Simulation summary

crystal  space group  case  measured  functional  remark  result
InSc4N5  R-3m  -  -  PBE  -  mean atomic volume 11.8 Å^3/atom
lutetium cobalt titanium oxide (Lu2CoTiO6)  Fm-3m  -  -  r²SCAN  -  electronic DOS g(EF) 0.221 states/eV per atom; DOS spin polarization near EF 88.50 %; largest local magnetic moment (spin contribution) 0.835 μ_B
Fe2CoPt  Pmmm  -  -  PBEsol  -  net spin moment 1.80 μB/atom
t-Se  -  +2% biaxial strain in (0001), no Poisson relaxation  unstrained Se (P3121): electronic permittivity 10.6 (along c, crystalline, infrared); unstrained Se (trigonal, P3121): refractive index 2.78 (in the basal plane, 300 K, from 9 to 23 um)  PBE+D3(BJ)  doubtful  average electronic part of the relative permittivity 18.36; static refractive index n(0) averaged over directions 4.285
Ga8GeO16Sn  P-1  -  -  r²SCAN  -  unit-cell edge length a 6.116 Å; lattice parameter b 6.294 Å; c-axis length 8.044 Å; mass per unit volume 5.685 g/cm3; mean nearest-neighbour distance 1.872 Å; d_min(Sn–first shell) 1.992 Å
cobalt platinum silicide (CoPtSi2)  P21  -  -  PBEsol  -  mean atomic volume 12.4 Å^3/atom
lanthanum scandium ruthenium oxide (La2ScRuO6)  P4/mmm  at 6 GPa  -  PBE  -  theoretical bandgap 0.00 eV
lanthanum bismuth iron oxide (LaBiFe2O6)  R3  (0001) plane strained biaxially by +1%  -  SevenNet-0 (machine-learned potential)  -  E_strain 2.030 meV/atom; average in-plane stress (tensile positive) 2.558 GPa
GePt2Si  Pmn21  (010) plane strained biaxially by +1%  -  SevenNet-l3i5 (machine-learned potential)  -  E_strain 1.081 meV/atom; average in-plane stress (tensile positive) 1.145 GPa
lanthanum silver tantalum oxide (LaAgTa2O7)  I-4m2  -  -  HSE06  -  theoretical bandgap 2.64 eV
Cu3N  Pm-3m  -  a = 3.807 Å (ReO3 type), density 5.84 g/cm³ (D0_9)  PBEsol  -  unit-cell edge length a 3.786 Å; mass per unit volume 6.263 g/cm3; mean nearest-neighbour distance 1.893 Å; d_min(N–first shell) 1.893 Å; distance from N to its farthest first-shell neighbor 1.893 Å
rubidium manganese telluride (Rb2MnTe2)  Ibam  at 2 GPa  -  PBEsol  -  distance from Te to its farthest first-shell neighbor 2.685 Å; relative change in volume ΔV/V0 -8.478 %
Nb2CGa MAX phase  P63/mmc  -  -  WC  -  density of states within about 0.2 eV of the Fermi energy 0.439 states/eV per atom
diamond-structure Pb  -  -  Pb (Fm-3m): volume 30.32 Å³/atom (diffraction)  MACE-MPA-0 (machine-learned potential)  -  mean atomic volume 42.5 Å^3/atom
silver cobalt oxide (AgCoO2)  R-3m  -0.75% uniaxial strain parallel to [0001]  -  CHGNet 0.3.0+D3(BJ) (machine-learned potential)  -  E_strain 0.514 meV/atom; uniaxial stress (+ tensile, − compressive) -1.904 GPa
scandium indium gallium oxide (ScInGa2O6)  R3  (0001) plane strained biaxially by +2.25%  -  PW91  doubtful  harmonic mean of the directional hole effective masses 2.146 m₀
B2 CoFe  Pm-3m  uniaxially strained by +2.4% along [001], zero transverse strain  unstrained CoFe (Pm-3m): saturation moment per atom 2.5 μB (0 K)  LDA  -  net spin moment 2.16 μB/atom
O6Si2Ti  C2  -  -  PBE  -  average distance from the Ti site to its 4 nearest neighbors 1.814 Å
indium gallium aluminum nitride (InGa3Al2N6)  Cm  -  -  PBE  -  conduction-band effective mass 0.19 m₀
zirconium sulfide (ZrS2)  Pa-3  -  -  PBE+D3(BJ)  -  energy difference ΔE with respect to the Fm-3m phase 3.02 meV/atom
HfTaC2  P4/mmm  -  -  PBEsol  without LO-TO splitting  highest-frequency Γ mode without LO–TO splitting 639 1/cm
intermetallic PdCuSnBi  P3m1  -  -  MACE-MPA-0 (machine-learned potential)  -  isotropic shear modulus μ (Hill approximation) 21.25 GPa; polycrystalline Young's modulus (Hill) 58.19 GPa; C11 97.15 GPa; C12 72.15 GPa; C13 52.68 GPa; C33 117.1 GPa
baddeleyite (O2Zr)  -  uniaxially strained by +1.5% along [010], zero transverse strain  -  r²SCAN  doubtful  harmonic mean of the directional hole effective masses 2.863 m₀
S4Se4Sn2WZr  C2/m  +1.5% biaxial strain in (100), no Poisson relaxation  -  LDA  -  E_strain 2.625 meV/atom; average in-plane stress (tensile positive) 1.209 GPa
cadmium chloride (CdCl2)  Fm-3m  -  -  PBE+D3(BJ)  without LO-TO splitting  highest-frequency Γ mode without LO–TO splitting 199 1/cm
LuAgPF  R3m  -  -  vdW-DF-cx  -  theoretical direct band gap 0.719 eV
GeSnSe4  P-3m1  -  -  PBE+D3(BJ)  -  wavenumber of the lowest-lying optical phonon at the Brillouin zone centre (negative if imaginary) 31.56 1/cm
intermetallic Co2AgCu2  R-3m  -  -  PBEsol  -  net spin moment 0.64 μB/atom
europium thallium silicide (EuTl3Si7)  R-3c  -  -  PBE+U  -  net spin moment 0.71 μB/atom
1T''-NbTe2  -  at 1.5 GPa  -  PBE+D3(BJ)  -  distance from Te to its farthest first-shell neighbor 2.875 Å; relative change in volume ΔV/V0 -2.667 %
ZnMn2Se4  Fd-3m  -  a = 10.9 Å (spinel)  PBEsol  -  unit-cell edge length a 10.46 Å; mass per unit volume 5.707 g/cm3; mean nearest-neighbour distance 2.455 Å; d_min(Mn–first shell) 2.523 Å; distance from Mn to its farthest first-shell neighbor 2.523 Å
WGeSiO6  P2  -0.8% biaxial strain in the (010) plane  -  rev-vdW-DF2  -  theoretical bandgap 2.77 eV